IrRhZnGa (F$\bar{4}$3m) by GGA-PBEsol → bulk modulus 229 GPa
tetragonal SrTiO$_{3}$ by HSE → calculated smallest direct gap 3.386 eV [lab value: band gap = 3.26 eV (perovskite, single crystal, 3 K, optical absorption)]
Zr$_{4}$Mo (C2/m), on the lattice of Ta4Mo by r²SCAN → resistivity at 300 K 54.8 μΩ cm
Ba2SnBiO6 (Fm-3m) by MACE-MPA-0 (machine-learned potential) → longitudinal speed of sound in a polycrystal 5.281 km/s, transverse speed of sound in a polycrystal 3.030 km/s, elastic Debye temperature 397.6 K
Cs$_{3}$RbBr$_{3}$I (Amm2) by r²SCAN → energy of formation -2.04 eV per atom
Y2IrSi (Amm2) by r²SCAN → volume 22.0 Å³ per atom
HfZrTi$_{2}$Ta$_{4}$Ge$_{4}$ (Amm2), at 4 GPa by optB86b-vdW → density of states within about 0.4 eV of the Fermi level 0.558 states/eV per atom
LaNiN (P4$_{2}$/mmc) by BEEF-vdW → density of states within about 0.2 eV of the Fermi level 0.456 states/eV per atom
InCl$_{2}$Br (Cm) by PET-OMat-S+D3(BJ) (machine-learned potential) → volume 28.6 Å³ per atom
CuSbTe (C2/c) by PET-OMat-S (machine-learned potential) → shear modulus (Hill average) 18.44 GPa, Young's modulus (Hill average) 46.12 GPa, Poisson's ratio (Hill average) 0.251, longitudinal speed of sound in a polycrystal 2.842 km/s, transverse speed of sound in a polycrystal 1.639 km/s, elastic Debye temperature 184.7 K
PbSiGe$_{6}$ (I$\bar{4}$), +3% biaxial strain in the (001) plane, other dimensions held by GGA-PBEsol (remark: without LO-TO splitting) → top optical phonon 324 cm⁻¹
Rb$_{2}$Be$_{2}$BrCl$_{5}$ (Cm) by HSE → calculated band gap 6.28 eV